Calculated properties

Rb3K2AgSb2 (space group R-3m) by PET-OMAD-S+D3(BJ) (machine-learned potential) → atomic volume 35.0 Å^3/atom
HfSnSe (space group P4/nmm) by DFT-PBEsol → atomic volume 21.0 Å^3/atom
K2GeSeTe (space group P21/m) by DFT-PBEsol → atomic volume 35.1 Å^3/atom
Cs2Li4Br5Cl (space group I-42m) by DFT-PBEsol → atomic volume 28.1 Å^3/atom
Cd2HgS2Te (space group P3m1) by r2SCAN+D3(BJ) → atomic volume 28.1 Å^3/atom
AuGaO2 (space group P63/mmc) by DFT (LDA) → atomic volume 11.7 Å^3/atom
MoS3 (molybdenum trisulfide) (space group P63) by DFT (r2SCAN) → atomic volume 21.2 Å^3/atom
Cd4S2SeTe (space group R3m) by PET-OMAD-S (machine-learned potential) → atomic volume 27.8 Å^3/atom
ScGaAlN3 (space group Imm2), -2% biaxial strain in the (001) plane by DFT (r2SCAN) → atomic volume 9.5 Å^3/atom
PtNi2Si4 (space group R-3m), at 6 GPa by r2SCAN+rVV10 → atomic volume 13.1 Å^3/atom
RbYSe2 (space group R3m) by DFT-PBEsol → atomic volume 29.7 Å^3/atom
anosovite-type tantalum(V) nitride, +2.25% biaxial strain in the (010) plane by DFT (r2SCAN) → atomic volume 13.1 Å^3/atom; vs measured: unstrained Ta3N5 (Cmcm): volume 12.73 Å³/atom (diffraction)